rVV10 gives C9H11NO3 in P1 (under 2 GPa) a longest distance from N to its first shell of neighbours of 1.030 Å and a change in volume of -9.114 %.

HISS predicts that Nb3 S4 Se4 Ti1 in P3m1 (under 3 GPa) has a theoretical band gap of 0.00 eV.

WC gives ilmenite ZnSnO3 (shear strain of +2.25% between the [11-20] and [0001] directions) a theoretical smallest direct gap of 1.531 eV. Experimentally, unstrained ZnSnO3 (R-3) has a band gap of 3.7 eV (powder, optical absorption).

PBEsol predicts that Be1 Mn2 Se2 Te1 in P3m1 (remark: not the ground state) has a formation energy of -0.24 eV/atom.

PBEsol+SOC predicts that Cl1 N1 Re1 in P4/nmm (remark: doubtful) has a density of states within about 0.2 eV of the Fermi level of 0.864 states/eV per atom and a largest spin moment on one atom of 0.046 μB.

AM05 predicts that Ag2 Ca1 La2 Sr1 Te6 in Pm has a theoretical smallest direct gap of 0.926 eV.

vdW-DF predicts that Ag1 Ca8 Cu1 Pd6 in Fmm2 (-4.5% equibiaxial strain in (100)) has a theoretical band gap of 0.00 eV.

LDA gives Ca4 S1 Sb2 in I4/mmm an electron effective mass of 0.28 m_e.